compound & space group & case & observed & method & remark & largest local spin magnetic moment μ_spin [μB] \\
\hline
AgScV2O6 & P4/mmm & - & - & rSCAN & doubtful & 0.998 \\
orthorhombic KGdF4 & Pnma, no. 62 & - & - & PBE+U & - & 6.840 \\
rhombohedral BiFeO3 & R3c & - & ordered moment = 4.11 μB (rhombohedrally distorted perovskite, single crystal, for Fe) & WC & - & 3.642 \\
tetragonal KNaFeF4 & I4mm, no. 107 & at 12 GPa & - & vdW-DF2 & - & 3.454 \\